Simulation summary

We ran r2SCAN+rVV10 on Hf2SnS6 (C2/m) and found that its calculated band gap is 0.96 eV.
We ran PBEsol on RbInS2 (I-42d) and found that its calculated band gap is 1.87 eV.
We ran r2SCAN on MgCdIn4O8 (F-43m) and found that its calculated band gap is 2.04 eV.
When YAlO3 (R-3c) is calculated with HSE06, the calculated band gap is 6.82 eV.
When the (11-20) surface of NiHI (P63/mmc) (4.4 Å film) is calculated with PBE, the calculated band gap is 0.00 eV.
When Rb2N2O3SeS2 (Pm) is calculated with mBJ, the calculated band gap is 1.83 eV.
When a sheet of GeSe is calculated with HSE06, the calculated band gap is 1.20 eV.
When the (110) surface plane of AlN (F-43m) (4.6 Å film) is calculated with HSE06@PBE, the calculated band gap is 2.86 eV. Experimentally, bulk AlN (zinc blende, F-43m) has a band gap of 5.34 eV (indirect).
When ScAlN2 (R-3m) is calculated with PBE0, the calculated band gap is 2.68 eV.
When the (100) surface plane of In3PAs2 (Imm2) (6.4 Å film) is calculated with PBEsol, the calculated band gap is 0.40 eV. Experiment gives bulk In3PAs2 (alloy, F-43m) a band gap of 0.7 eV (0 K, transmission edge and photoluminescence).
We ran PBE0@PBE on Ca2Cl3Br (P-6m2) and found that its calculated band gap is 6.09 eV.
When BaScO2I (Cmcm) is calculated with HSEsol, the calculated band gap is 4.07 eV.
When zinc-blende CdS is calculated with B3LYP, the calculated band gap is 2.55 eV. Measurements on it find a band gap of 2.41 eV (cubic).
When the (010) surface plane of Ge5Si (Imm2) (6.0 Å film, hydrogen-capped) is calculated with HSE06@PBE, the calculated band gap is 1.88 eV.
We ran PBE on the (110) surface of Ti3CoPd2Ge3 (Amm2) (3.5 Å film) and found that its calculated band gap is 0.00 eV.
When a (100) surface slab of K5Ba2Sb3 (about 9 Å thick (on the ordered crystal's own axes), with Rb for the outermost K) is calculated with HSE06+D3(BJ)-ATM, the calculated band gap is 0.00 eV.
We ran PBE on the (010) surface plane of SrZn2Si2 (Imm2) (8.9 Å film) and found that its calculated band gap is 0.00 eV.
We ran HSE06@PBE on the (10-10) surface of HgTe (P3221) (5.5 Å film) and found that its calculated band gap is 0.86 eV. Measurements on bulk HgTe (F-43m) find a band gap of 0.0 eV (300 K).
When the (11-20) surface plane of TlIn (R-3m) (5.2 Å film) is calculated with revPBE, the calculated band gap is 0.00 eV. Experiment gives bulk TlIn (phase not stated) a band gap of 0 eV (a metal, no gap).
We ran PBE0@PBE on Ga3As2P (I-4m2) and found that its calculated band gap is 2.28 eV.
When the (110) surface of zinc-blende SiGe (F-43m) (3.9 Å film, hydrogen-capped) is calculated with PBEsol, the calculated band gap is 2.09 eV. In experiments on Si0.5Ge0.5 (alloy, amorphous), the optical gap is 1.43 eV (film, hydrogenated a-Si,Ge:H, about 50 at.% Ge, magnetron sputtered, Tauc plot).
When the (100) surface plane of t-HfO2 (8.9 Å film) is calculated with PBEsol, the calculated band gap is 3.25 eV. Measurements on HfO2 (phase not stated) find a band gap of 6.0 eV (gate dielectric).
When the (010) surface plane of Pd2GeSi (Pmn21) (11.6 Å film) is calculated with PBE, the calculated band gap is 0.00 eV.
We ran MS2 on AuPb4 (Ccce) and found that its calculated band gap is 0.00 eV.
We ran PW91 on HfRuB (P-62m) and found that its calculated band gap is 0.00 eV.
When SiGe5C6 (P31m) is calculated with revPBE, the calculated band gap is 0.69 eV.
When rutile GeO2 (P42/mnm) is calculated with HSE06@PBE, the calculated band gap is 3.54 eV. As measured, it has a band gap of 4.68 eV (rutile, 10 K, optical absorption).
We ran PBEsol on the (010) surface plane of TaNb2N3 (Amm2) (8.8 Å film) and found that its calculated band gap is 0.00 eV.
When the (11-20) surface plane of LaYO3 (P-3m1) (7.5 Å film) is calculated with LAK, the calculated band gap is 3.14 eV.
When SiO2 (Pna21) is calculated with PBE, the calculated band gap is 5.64 eV. In the lab, SiO2 (quartz, P3121) shows a band gap of 9.0 eV (approximate).
We ran PBE0@PBE on the (10-10) surface plane of wurtzite AlP (10.1 Å film) and found that its calculated band gap is 3.26 eV. Experimentally, bulk AlP (F-43m) has a band gap of 2.52 eV.
When the (11-20) surface plane of GaAlAsSb (R3m) (6.3 Å film) is calculated with HSE06@PBE, the calculated band gap is 0.66 eV.